Rh5Al (Cmmm) by HSE → density of states within about 0.2 eV of the Fermi level 0.735 states/eV per atom
magnesium silicide (P4/nmm) by MACE-MPA-0 (machine-learned potential) → volume 19.9 Å³ per atom [lab value: Mg2Si (Fm-3m): volume = 21.22 Å³/atom (diffraction)]
(10-10)-oriented Cs3ClBr2 surface (P-3m1), 4.3 Å thin film by HISS → electron affinity 1.34 eV
MgTi2Rh3 (P4/mmm), neutral antisite Rh on the Ti sublattice, 24-atom host supercell by SG4 → density of states within about 0.4 eV of the Fermi level 0.628 states/eV per atom
Hf2ZrSn2S10 (Cm), neutral S vacancy (site 3 of 10), 30-atom cell by HSE06+D3(BJ) → calculated widest gap near the Fermi level 0.900 eV, calculated gap between filled and empty levels 0.191 eV
(110)-oriented Y5Bi4S surface (I4/m), 20.4 Å thin film by HSE → density of states within about 0.2 eV of the Fermi level 0.251 states/eV per atom
Hf4NiSi (P4/mcc), (101) surface, 6.0 Å film by GGA-PBEsol → work function 3.70 eV
Sc9Ga3O2 (P-3m1) by DFT-LDA → density of states within about 0.4 eV of the Fermi level 0.849 states/eV per atom
anti-Ruddlesden-Popper Sr4Sb2O (I4/mmm) by M06-SX → calculated band gap 1.59 eV
germanium dioxide (C2/m) by AM05 (remark: doubtful: it includes the strain energy of another functional's geometry) → formation energy -1.48 eV per atom [lab value: GeO2 (phase not stated): formation enthalpy = -580 kJ/mol (298 K)]
HfRh2Co (P4/mmm), neutral antisite Rh on the Hf sublattice, 32-atom host supercell by r²SCAN → mean outward shift of the defect site's first shell of neighbours -0.057 Å, largest shift of a host atom 0.108 Å
PdCr2Te4 (I41/amd), substitutional Ni impurity at the Cr site, site fraction 1/8 by MACE-MPA-0 (machine-learned potential) → substitution energy 0.26 eV
TaNbWMo, (110) thin film, approximately 9 Å thick by GGA-PBEsol → work function 4.68 eV
Y6TaNbO14 (C2/m), neutral interstitial Nb, 44-atom host supercell by TASK → net spin moment of the cell 1 μB, largest spin moment on one atom 0.719 μB
La2Au4GaSi3 (P-4m2), substitutional Pb impurity at the Si site (4-fold site), site fraction 1/12 by WC → density of states within about 0.4 eV of the Fermi level 0.369 states/eV per atom
Ba2BiNbO6 (C2/m) by r²SCAN+rVV10 (remark: doubtful) → hole mass (harmonic mean over directions) 0.386 m_e